DFT results

MACE-MPA-0 (machine-learned potential) gives fcc caesium an average volume per atom of 131.8 Å3/atom. Experimentally, Cs (Im-3m) has a volume of 110.45 Å³/atom (5 K, diffraction).